First-principles data

We ran r2SCAN meta-GGA on Nb substituting for U in UReB4 [Cmmm] (1 in 4) and found that its electronic DOS in a window of about ±0.4 eV centered on the Fermi energy is 0.559 states/eV per atom.
We ran HSE06 hybrid DFT on a (100)-oriented slab of Co1 Ir4 Ru4 (approximately 8 Å thick, indexed in the unit cell of the ordered structure) and found that its electronic DOS in a window of about ±0.2 eV centered on the Fermi energy is 0.667 states/eV per atom, its degree of spin polarisation around EF is -13.03 % and its maximum site-projected spin moment is 2.257 Bohr magnetons.
When a neutral missing H atom (V_H) (site 3 of 3) in monoclinic H3 I1 Li1 N1 [P2₁] (simulation box of 24 atoms) is calculated with HSE06+D3(BJ), the computed energy gap between occupied and unoccupied states is 2.547 eV and the total spin magnetic moment of the cell is 1 Bohr magnetons.
We ran TASK on the (001) surface plane of monoclinic Pb4 S1 Se3 [P2₁/m] (film thickness 12.1 Å) and found that its ionization energy is 4.47 eV.
When Bi substituting for Pd (9-fold site) in Pd3S [Cmcm] (1 in 24) is calculated with r2SCAN meta-GGA, the electronic DOS in a window of about ±0.4 eV centered on the Fermi energy is 0.508 states/eV per atom.
We ran DFT (PBEsol) on orthorhombic B4 Fe5 Ni3 [Amm2] and found that its electronic DOS in a window of about ±0.4 eV centered on the Fermi energy is 0.812 states/eV per atom, its degree of spin polarisation around EF is -23.77 % and its maximum site-projected spin moment is 1.845 Bohr magnetons.
We ran HSE06 hybrid DFT on the (112̄0) surface plane of rhombohedral Ge4 Se2 Sn1 Te3 [R3m] (film thickness 8.3 Å) and found that its computed lowest direct band-gap energy E_dir is 1.201 eV.
We ran DFT (PBEsol) on Ba-site Na (Na_Ba) in tetragonal BaZrO₃ (BZO) [I4/mcm] (25% Na doping) and found that its computed maximum gap around the Fermi energy is 3.394 eV and its computed energy gap between occupied and unoccupied states is 0.000 eV. Experimentally, undoped BaZrO3 (Pm-3m) has a band gap of 5.1 eV (powder, UV-vis diffuse reflectance).
We ran DFT (PBEsol) on rhombohedral Ca1 In4 O9 Sr2 [R32] and found that its computed VBM–CBM gap is 1.67 eV.
When Se-site As (As_Se) in rhombohedral Cu1 Ge1 P1 Se1 [R3m] (site fraction 1/13) is calculated with DFT (PBEsol), the electronic DOS in a window of about ±0.4 eV centered on the Fermi energy is 0.227 states/eV per atom.
When Ba5RhAu2 [Pbam] is calculated with PET-OMAD-S (machine-learned potential), the formation energy is -0.38 eV/atom.
We ran r2SCAN meta-GGA on a neutral native Au interstitial (Auᵢ) in orthorhombic Au3 Bi1 Sr2 [Fmmm] (36 atoms per supercell, pure elements as reference) and found that its defect formation enthalpy ΔHf is 0.82 eV.
We ran r2SCAN meta-GGA on tetragonal Ge2 Hf2 Ti1 [P4/mbm] and found that its electronic DOS in a window of about ±0.2 eV centered on the Fermi energy is 0.703 states/eV per atom.
When CaIrO3-type NaCoF₃ is calculated with r2SCAN+rVV10, the maximum site-projected spin moment is 2.680 Bohr magnetons. When NaCoF3 (Pnma) is measured, the ordered moment is 2.89 μB (for Co, at 4 K, by neutron diffraction, on a powder).
We ran MACE-MPA-0 (machine-learned potential) on a neutral missing As atom (V_As) in trigonal Al2 As1 B1 P2 [P3m1] (54 atoms per supercell, pure elements as reference) and found that its defect formation enthalpy ΔHf is 1.94 eV.
When monoclinic Ge3 Pb2 Sn3 [C2] is calculated with r2SCAN meta-GGA, the formation energy is 0.13 eV/atom.
When Li4SiGeS6 [Cm] is calculated with N12, the volume per atom is 19.2 Å^3/atom.
We ran HSEsol on tetragonal Mo1 Ni1 Ru2 [P4/mmm] and found that its electronic DOS in a window of about ±0.4 eV centered on the Fermi energy is 0.489 states/eV per atom.
When monoclinic Os2 Pd4 Ru1 [C2/m] is calculated with DFT (PBEsol), the formation energy is 0.16 eV/atom.
When a neutral missing S atom (V_S) (site 7 of 7) in trigonal Mo2 Nb2 S7 Se1 [P3m1] (simulation box of 36 atoms) is calculated with r2SCAN meta-GGA, the electronic DOS in a window of about ±0.4 eV centered on the Fermi energy is 0.352 states/eV per atom.
We ran rev-vdW-DF2 on the (101) surface plane of tetragonal Cu4 Sn2 Sr1 [I4/mcm] (film thickness 11.2 Å) (remark: doubtful: it includes the strain energy of another functional's geometry) and found that its specific surface energy is 0.92 J m⁻².
We ran r2SCAN+rVV10+SOC on monoclinic Nb2 S6 W1 [C2/m] (remark: doubtful: it includes the strain energy of another functional's geometry) and found that its formation energy is -1.08 eV/atom.
When a (11-20) film of In2AuCoSb2 (about 9 Å thick (on the ordered crystal's own axes)) is calculated with HSE06 hybrid DFT, the electronic DOS in a window of about ±0.2 eV centered on the Fermi energy is 0.391 states/eV per atom.
When HfZrN2 [C2/m] is calculated with r2SCAN+rVV10 (remark: doubtful: it includes the strain energy of another functional's geometry), the formation energy is -2.04 eV/atom.